DFT results

When FeCo₉ (Amm2, no. 38) is calculated with DFT (LDA), the DOS near EF (about ±0.2 eV) is 1.053 states/eV per atom, the spin polarization near EF is -50.16 % and the maximum atom-resolved spin moment is 2.296 μB. We ran MACE-MPA-0 (machine-learned potential) on CoVO₄ (Cmmm, no. 65) (+2% biaxial strain parallel to (100)) and found that its E_strained − E_unstrained is 7.570 meV atom⁻¹ and its mean in-plane stress σ∥ (positive = tensile) is 5.809 GPa. When RuNi (Cmmm, no. 65) is calculated with WC, the DOS near EF (about ±0.2 eV) is 1.843 states/eV per atom, the mean Fermi velocity ⟨vF⟩ is 2.763 10⁵ m/s and the maximum atom-resolved spin moment is 0.000 μB. When InGa₃AlN₅ (Cm, no. 8) (+3% strain applied along the [100] axis) is calculated with DFT-PBE, the average volume per atom is 12.5 Å^3/atom. When elemental silicon (P6₃/mmc, no. 194) is calculated with PET-OMAD-S (machine-learned potential), the average volume per atom is 14.0 Å^3/atom. When Si (Fd-3m) is measured, the volume is 20.02 Å³/atom (298 K, diffraction). When 1T-NiTe2 (P-3m1) (-1% biaxial strain in the (0001) plane) is calculated with PBE+D3(BJ), the mean Fermi velocity ⟨vF⟩ is 6.432 10⁵ m/s, the E_strained − E_unstrained is 1.944 meV atom⁻¹ and the mean in-plane stress σ∥ (positive = tensile) is -1.481 GPa. We ran PBE+rVV10L on Hf₂NS (P4/mmm, no. 123) and found that its DOS near EF (about ±0.2 eV) is 0.511 states/eV per atom and its mean Fermi velocity ⟨vF⟩ is 8.121 10⁵ m/s. We ran DFT-PBE on W₄Se₃Te₅ (Pm, no. 6) (remark: doubtful) and found that its effective mass of electrons is 0.47 m_e. We ran PET-OMAD-S (machine-learned potential) on rubidium hydride (Fm3̄m, no. 225) (fixed CsH cell) and found that its longitudinal wave velocity of the polycrystalline aggregate is 2.538 km s⁻¹, its S-wave velocity of the polycrystalline material is 1.702 km s⁻¹ and its Debye temperature ΘD from the average sound velocity is 177.0 K. We ran DFT-PBE on Dy4Ni13C4 (Cmmm) and found that its unit-cell edge length a is 11.71 angstrom, its b-axis lattice constant is 11.97 angstrom and its lattice parameter c is 3.854 angstrom. When Ti₄Si₃Ge (P2/m, no. 10) (-1% biaxial strain parallel to (100)) is calculated with WC, the computed energy gap is 0.00 eV. When Mg₃Cd₄HgSe₈ (Pm, no. 6) (+1% biaxial strain parallel to (010)) is calculated with SevenNet-0 (machine-learned potential), the E_strained − E_unstrained is 1.141 meV atom⁻¹ and the mean in-plane stress σ∥ (positive = tensile) is 0.639 GPa. We ran HSE06@PBE on NaMgAs (P4/nmm, no. 129) (-1.5% strain applied along the [001] axis) and found that its computed minimum direct energy gap is 1.705 eV. We ran TPSS on Mn5O8 (C2/m) and found that its maximum atom-resolved spin moment is 3.974 μB. In experiments on it, the ordered moment is 2.4 μB (for Mn, 9 K, neutron powder diffraction). We ran PW91 on Pt2LaZn (P4/mmm) and found that its average volume per atom is 19.7 Å^3/atom. We ran SCAN on orthorhombic tridymite (SiO2) (C2221) and found that its computed minimum direct energy gap is 6.024 eV. When SiO2 (P42/mnm) is measured, the optical gap is 8.75 eV (single crystal, 290 K, optical absorption threshold). We ran Stillinger-Weber (force field) on Cd2SeTe (R3m) (+1.5% biaxial strain in the (0001) plane) (remark: without LO-TO splitting) and found that its ω_max(Γ) is 237 cm⁻¹. When TaNb₃C₄ (Cmmm, no. 65) (-1% biaxial strain parallel to (001)) is calculated with DFT-PBE, the unit-cell edge length a is 6.273 angstrom, the b-axis lattice constant is 8.877 angstrom, the lattice parameter c is 3.188 angstrom, the theoretical density is 9.498 g cm⁻³, the mean distance to the closest neighbouring atom is 2.217 angstrom and the d_min(C–first shell) is 2.211 angstrom. When AgAuNi2In8 (P422) is calculated with DFT-PBEsol (remark: doubtful), the DOS near EF (about ±0.4 eV) is 0.440 states/eV per atom. When Sc₅InN₆ (C2/m, no. 12) (+1.6% (001) biaxial strain, out-of-plane dimension fixed) is calculated with DFT-PBE, the mean distance to the closest neighbouring atom is 2.259 angstrom, the d_min(N–first shell) is 2.225 angstrom and the first-shell N bond distance (max.) is 2.368 angstrom. When SrHfO₂ (R3m, no. 160) is calculated with vdW-DF-C09, the enthalpy of formation is -2.67 eV atom⁻¹. We ran DFT-PBE on TiPtSiGe (Pmc21) (+1.5% biaxial strain in the (001) plane) and found that its average volume per atom is 16.5 Å^3/atom. When an ultrathin sheet of ZnSiS₃ is calculated with PET-OMat-S (machine-learned potential) (remark: doubtful: it includes the strain energy of another functional's geometry), the enthalpy of formation is -0.39 eV atom⁻¹. We ran PET-MAD-S 1.6 (machine-learned potential) on LiScN₂F₂ (P2₁/c, no. 14) and found that its min. optical phonon freq. at Γ (imag. as negative) is 75.37 cm⁻¹. We ran DFT (LDA) on α-germanium(II) telluride (-0.8% biaxial strain parallel to (112̄0)) (remark: without LO-TO splitting) and found that its ω_max(Γ) is 136 cm⁻¹. In experiments on unstrained GeTe (rhombohedral, R3m), the highest zone-centre phonon is 122 cm⁻¹ (A1 mode, Raman). When cubic perovskite cesium thallium trichloride (Fm3̄m, no. 225) is calculated with PBEsol+D3, the effective mass of electrons is 0.21 m_e. When Al₂NP (P4̄m2, no. 115) (+1.6% biaxial strain parallel to (110)) is calculated with DFT-PBE (remark: doubtful), the DOS near EF (about ±0.2 eV) is 0.087 states/eV per atom. We ran PET-OMAD-S+D3(BJ) (machine-learned potential) on GeSn₅N₈ (Pm, no. 6) and found that its average volume per atom is 15.1 Å^3/atom. We ran DFT-PBE on MgCd₃Zn₃O₇ (Cm, no. 8) (+0.8% strain applied along the [001] axis) and found that its first-shell Zn bond distance (max.) is 2.028 angstrom and its mean transverse normal strain is -0.252 %. When an ultrathin sheet of dibismuth triselenide is calculated with HSE06@PBE, the E_vac − E_CBM is 4.96 eV. When MgZnO2 (Fmm2) is calculated with DFT-PBEsol, the enthalpy of formation is -2.09 eV atom⁻¹. We ran DFT-r2SCAN on TaNbRu₂Co₂ (Imm2, no. 44) and found that its enthalpy of formation is -0.05 eV atom⁻¹.